DFT results

At the PBE level, Ni3Cu (I4/mmm, tetragonal) shows a volume of 11.1 Å³/atom. At the PET-OMAD-S (machine-learned potential) level, AgCuAl (P3m1, trigonal) shows a volume of 14.6 Å³/atom. At the PET-OMat-S+D3(BJ) (machine-learned potential) level, LiCa2YTi4O12 (I4/mmm, tetragonal) (at 4 GPa) shows a volume of 11.2 Å³/atom. At the optB88-vdW level, Ga2NP (P3m1, trigonal) shows a volume of 16.3 Å³/atom. According to PBEsol, CdRhPtBi (F-43m, cubic) has a volume of 18.1 Å³/atom. According to WC, ZrSe2 (Fm-3m, cubic) has a volume of 23.0 Å³/atom. At the PBE level, TiWN2 (P-6, hexagonal) shows a volume of 10.6 Å³/atom. According to rigid-ion Morse (force field), SnO2 (P4_12_12, tetragonal) (at 6 GPa) has a volume of 11.7 Å³/atom. In the lab, SnO2 (P42/mnm) at ambient pressure shows a volume of 11.92 Å³/atom (diffraction).